Within EAM (force field), TiTa2Mo (space group Pm-3m) is found to have an aggregate shear-wave velocity V_S of 2.329 km/s and a Debye temperature Θ_D from the average sound velocity of 300.9 K.

Within HSEsol, Y₄SnPTe₂ (space group Imma) (62% unlike-species pairs, C2/m ordering) is found to have a calculated energy band gap of 0.00 eV.

the tin lead oxide Sn₃PbO₈ (space group Pm) (ε_biax = +2% in the (001) plane) was studied in HSE06 hybrid DFT, where its strong-absorption onset (α = 10 μm⁻¹) equals 3.056 eV, its power reflection coefficient at 589 nm equals 16.37 %, its RI at 589 nm equals 2.357, its optical extinction coefficient at a wavelength of 589 nm equals 0.063, its RI at 193 nm equals 2.112 and its optical extinction coefficient at a wavelength of 193 nm equals 0.670.

CaCu₂AsSb (space group P3m1) was studied in HSE06 hybrid DFT, where its calculated energy band gap equals 0.00 eV.

W (space group Im-3m) (-2.25% uniaxial strain parallel to [111]) was studied in SCAN+rVV10, where its calculated energy band gap equals 0.00 eV. In the lab, unstrained W (Im-3m) shows a band gap of 0 eV (a metal, no gap).

Within SCAN+rVV10, C₈H₁₂Cl₄N₄O₂V₂ (space group P-1) (under 2 GPa) is found to have a largest single-site spin moment (m_max) of 1.003 μB.

Within DFT (PBEsol), the Nb-Ni compound NbNi₂ (space group Immm) (shear strain of +2.4% between the [001] and [100] directions) is found to have a mean density of states in a window of roughly ±0.2 eV centred on E_F of 0.730 states/eV per atom, an avg. Fermi velocity v_F of 3.961 10⁵ m/s, a strain energy of 1.190 meV/atom and a τ_shear of 1.206 GPa.

Cd₃Mg₃SSe₅ (space group Cm) was studied in HSE06 hybrid DFT, where its average distance from the Mg site to its 4 nearest neighbors equals 2.576 angstrom.

Within rev-vdW-DF2, C₁₂H₁₂Cl₄CuN₂ (space group P-1) is found to have a largest single-site spin moment (m_max) of 0.464 μB.

Within HSE06 hybrid DFT, LaCrH6 (space group R-3m) (remark: not the ground state) is found to have a Debye temperature Θ_D from the average sound velocity of 458.7 K.

SrMg₂As₂O₈ (space group R-3) was studied in HSE06 hybrid DFT, where its volume per atom equals 12.4 Å3/atom.

Within SOGGA11, C₄H₅N₃Te (space group P-1) (remark: doubtful: it includes the strain energy of another functional's geometry) is found to have a formation energy of 0.19 eV/atom.

Ru3Co4Ga (space group P4/mmm) was studied in DFT (PBEsol), where its mean density of states in a window of roughly ±0.2 eV centred on E_F equals 1.353 states/eV per atom.

Within r2SCAN meta-GGA, the Cr-Rh compound Cr₃Rh₁₃ (space group Amm2) (remark: doubtful) is found to have a magnetization M of 0.28 μB/atom.

PbBPO5 (space group P3121) was studied in r2SCAN meta-GGA, where its strong-absorption onset (α = 10 μm⁻¹) equals 5.513 eV, its power reflection coefficient at 589 nm equals 9.390 %, its RI at 589 nm equals 1.884, its optical extinction coefficient at a wavelength of 589 nm equals 0.000, its RI at 193 nm equals 2.390 and its optical extinction coefficient at a wavelength of 193 nm equals 0.511.

C6H6N2O2 (space group Pna21) (at 4 GPa) was studied in DSH, where its calculated energy band gap equals 5.20 eV.

the nickel gallium oxide NiGaO₃ (space group P6₃/mmc) (with the lattice vectors of MnGaO₃) was studied in DFT (PBEsol), where its magnetization M equals 0.20 μB/atom.

Within r2SCAN meta-GGA, the Nb-Al compound Nb₄Al (space group Fmmm) (+1.5% uniaxial strain parallel to [001]) is found to have a mean density of states in a window of roughly ±0.2 eV centred on E_F of 0.916 states/eV per atom, a strain energy of 1.868 meV/atom and a uniaxial stress (tension positive) of 2.798 GPa.

the titanium silver fluoride TiAgF₆ (space group Fm-3m) was studied in PET-MAD-S 1.6 (machine-learned potential) (remark: without LO-TO splitting), where its highest-frequency Γ mode without LO–TO splitting equals 652 cm^-1.

Within PET-OMat-S (machine-learned potential), Ti5Co2 (space group C2/c) is found to have a frequency of the lowest Γ-point optical mode (negative values denote imaginary frequencies) of 51.61 cm^-1.

ordered Mg₀.₇₅Zn₀.₂₅O (space group Cmmm) was studied in r2SCAN+rVV10, where its volume per atom equals 9.3 Å3/atom.

the uranium rhodium germanide URh₂Ge₂ (space group I4/mmm) (+0.8% uniaxial strain parallel to [100]) was studied in OFR2, where its magnetization M equals 0.00 μB/atom.

Within MS-PBEl, the strontium copper phosphide SrCu₄P₃ (space group P4/mmm) is found to have a calculated energy band gap of 0.00 eV.

Within r2SCAN meta-GGA, CuCo5 (space group Cmmm) is found to have a bulk elastic modulus of 200 GPa.